First-principles data

Q: What does DFT (PBEsol) give for hexagonal RbIF2 [#194] (using the CsIF2 cell parameters) (remark: without LO-TO splitting)?
A: The highest Γ-point phonon frequency is 454 cm^-1.

Q: What does HSE06 hybrid DFT give for monoclinic AlInF4 [#15] (remark: doubtful; without LO-TO splitting)?
A: The highest Γ-point phonon frequency is 634 cm^-1.

Q: What does DFT (PBEsol) give for tetragonal Cs2TiBr5I [#107] (biaxially strained by +1% in the (110) plane) (remark: without LO-TO splitting)?
A: The highest Γ-point phonon frequency is 255 cm^-1.

Task: estimate the HSE06 hybrid DFT result for cubic CoCu [#221] (remark: without LO-TO splitting).
Answer: highest Γ-point phonon frequency 226 cm^-1

Q: What does HISS+SOC give for chalcopyrite copper gallium sulfide (-3% axial strain in the [110] direction) (remark: without LO-TO splitting)?
A: The highest Γ-point phonon frequency is 388 cm^-1.
When unstrained CuGaS2 (chalcopyrite, I-42d) is measured, the highest zone-centre phonon is 372 cm⁻¹ (Raman spectroscopy).

Task: estimate the HSE06 hybrid DFT result for orthorhombic ZrIrCu [#63] (at a pressure of 20 GPa) (remark: without LO-TO splitting).
Answer: highest Γ-point phonon frequency 277 cm^-1

Task: estimate the MACE-MPA-0 (machine-learned potential) result for Y2IrSi [Amm2] (remark: without LO-TO splitting).
Answer: highest Γ-point phonon frequency 267 cm^-1

Q: What does HSE06 hybrid DFT give for trigonal lithium hexafluoroplumbate [#162] (remark: without LO-TO splitting)?
A: The highest Γ-point phonon frequency is 530 cm^-1.

Q: What does rigid-ion Morse (force field) give for alpha-PbO2-type GeO2 [Pbcn] (remark: without LO-TO splitting)?
A: The highest Γ-point phonon frequency is 938 cm^-1.
In experiments on GeO2 (rutile, P42/mnm), the highest zone-centre phonon is 870 cm⁻¹ (single crystal, B2g, Raman).

Q: What does optB88-vdW give for cubic MgHfAu2 [#225] (remark: without LO-TO splitting)?
A: The highest Γ-point phonon frequency is 241 cm^-1.

Task: estimate the DFT (PBEsol) result for B2 PdIn (+1.6% axial strain in the [110] direction) (remark: without LO-TO splitting).
Answer: highest Γ-point phonon frequency 152 cm^-1

Task: estimate the SevenNet-0 (machine-learned potential) result for BaScB2O6 [R-3] (remark: without LO-TO splitting).
Answer: highest Γ-point phonon frequency 1070 cm^-1

Task: estimate the r2SCAN meta-GGA result for monoclinic InAlO3 [#11] (remark: without LO-TO splitting).
Answer: highest Γ-point phonon frequency 799 cm^-1

Task: estimate the rVV10 result for 3R-MoS2 [R3m] (+2% uniaxial strain along [1-100], other dimensions held) (remark: without LO-TO splitting).
Answer: highest Γ-point phonon frequency 435 cm^-1
In experiments on unstrained MoS2 (P63/mmc), the highest zone-centre phonon is 470 cm⁻¹ (300 K, infrared reflectivity).

Task: estimate the r2SCAN meta-GGA result for AlAg2 [I4/mmm] (remark: doubtful; without LO-TO splitting).
Answer: highest Γ-point phonon frequency 217 cm^-1

Q: What does DFT (PBEsol) give for trigonal Al2BAs3 [#156] (+1% axial strain in the [0001] direction) (remark: without LO-TO splitting)?
A: The highest Γ-point phonon frequency is 619 cm^-1.